DFT results

| Formula | Space group | Theory | Result | measured |
|---|---|---|---|---|
| La2AgCuO2S2 | P-4m2 | HSE06 | computed band gap 2.60 eV | - |
| NbHf5C6 | C2/m | r2SCAN | elastic constant (C11) 529 GPa; elastic constant (C12) 120 GPa; elastic constant (C13) 125 GPa; elastic constant (C22) 529 GPa; elastic constant (C23) 126 GPa; elastic constant (C33) 522 GPa | - |
| Ag2Sr3Sb3 | Cmcm | r²SCAN+rVV10 | interband ε2 (3 eV) 15; interband ε2 (5 eV) 6.2 | - |
| MnZnCl4 | P2/m | r²SCAN+U+rVV10 | electrons per atom (filled shells, Zn 3d) 10; band centre from the valence band top (filled shells, Zn 3d) -5.72 eV; electrons per atom (filled shells, Mn 3d) 5.2; band centre from the valence band top (filled shells, Mn 3d) -2.73 eV; electrons per atom (filled shells, Cl 3p) 5.6; band centre from the valence band top (filled shells, Cl 3p) -2.54 eV | - |
| U2Co2Al | P4/mbm | r2SCAN | field gradient Vzz (Co) -7.05 ×10²¹ V/m²; field gradient's asymmetry (Co) 0.46; quadrupole coupling size (Co) 71.6 MHz; highest NQR line (Co) 15.0 MHz; field gradient Vzz (Al) 1.68 ×10²¹ V/m²; field gradient's asymmetry (Al) 0.00 | - |
| RhPdMnSe4 | Cm | r2SCAN | elastic constant (C11) 88.3 GPa; elastic constant (C12) 47.9 GPa; elastic constant (C13) 44.5 GPa; elastic constant (C22) 127 GPa; elastic constant (C23) 61.7 GPa; elastic constant (C33) 105 GPa | - |
| La3PbI3 | I4132 | r²SCAN+rVV10 | interband ε2 (0.5 eV) 42; interband ε2 (0.75 eV) 17; interband ε2 (1 eV) 5.0; interband ε2 (1.25 eV) 2.3; interband ε2 (1.5 eV) 3.0; interband ε2 (2 eV) 4.9 | - |
| Ga3Ca | P63/mmc | r2SCAN | field gradient Vzz (Ca) -0.57 ×10²¹ V/m²; field gradient's asymmetry (Ca) 0.00; quadrupole coupling size (Ca) 0.559 MHz; highest NQR line (Ca) 0.120 MHz; field gradient Vzz (Ga) -1.07 ×10²¹ V/m²; field gradient's asymmetry (Ga) 0.29 | - |
| CuTi3N | Cmcm | r2SCAN | colour CIELAB (L*) 76; colour CIELAB (a*) 3; colour CIELAB (b*) 4; colour CIELAB (C*) 5 | - |
| SnCrNaF6 | P-31c | HSE06 | sizes of the largest moments within atomic spheres (Cr) 2.44 μB | - |
| CuRu4Hf5 | P4/mmm | r2SCAN | plasma frequency 3.81 eV; rms Fermi velocity 5.27 ×10⁵ m/s; resistivity times mean free path 19.5 ×10⁻¹⁶ Ω m²; lowest plasma frequency 2.96 eV; highest plasma frequency 4.18 eV; resistivity times mean free path along best axis 16.3 ×10⁻¹⁶ Ω m² | - |
| RuGdO4 | C2/c | HSE06 | computed least direct gap 2.27 eV | - |
| Ca5CuAu2 | Pbam | r2SCAN | daylight through a 10 nm film 44 %; width of hyperbolic range 0.00 eV; mean interband ε2 from 800 to 2500 nm 33 | - |
| TiZr4Pb5O15 | P1 | r²SCAN shifted to the HSE06 gap | refractive index at 589 nm (at 28° from b) 2.37; refractive index at 589 nm (at 44° from a) 2.42; refractive index at 589 nm (at 44° from c) 2.43 | - |
| BaRb4Si3O9 | Ama2 | r2SCAN | electron mass (along b) 0.45 m_e; electron mass (along a) 0.45 m_e; electron mass (along c) 0.46 m_e | - |
| Pd4MgP2 | Cmmm | r2SCAN | resistivity times mean free path along worst axis 26.8 ×10⁻¹⁶ Ω m² | - |
| vacancy-ordered double perovskite Cs2TeCl6 | - | r²SCAN+rVV10 | band centre from the valence band top (filled shells, Cl 3p) -2.07 eV | - |
| Ga3Ir4MgLa2 | P-4m2 | r2SCAN | quadrupole coupling size (Mg) 1.17 MHz; highest NQR line (Mg) 0.351 MHz | - |
| SmAsS | Pnma | r2SCAN | interband ε2 (3 eV) 8.3; interband ε2 (5 eV) 9.8 | - |
| Np2LiNa3O6 | P-1 | HSE06 | computed band gap 3.29 eV | - |
| C14H26MnO20S2 | P-1 | r²SCAN+U+rVV10 shifted to the HSE06 gap | refractive index at 589 nm (at 23° from b) 1.52; refractive index at 589 nm (at 11° from a) 1.74; refractive index at 589 nm (at 14° from c) 1.80 | - |
| Mo3TlTe3 | P63/m | r²SCAN+rVV10 | colour CIELAB (L*) 74; colour CIELAB (a*) 0.00; colour CIELAB (b*) -1; colour CIELAB (C*) 1 | - |
| MnPbTeO6 | P312 | HSE06 | sizes of the largest moments within atomic spheres (Mn) 2.65 μB | - |
| FeCo2Ge | P4/mmm | r2SCAN | magnetisation 1.49 T; spin polarisation at Fermi level 43 % | FeCo2Ge (full-Heusler, Fm-3m): saturation moment per atom = 1.435 μB |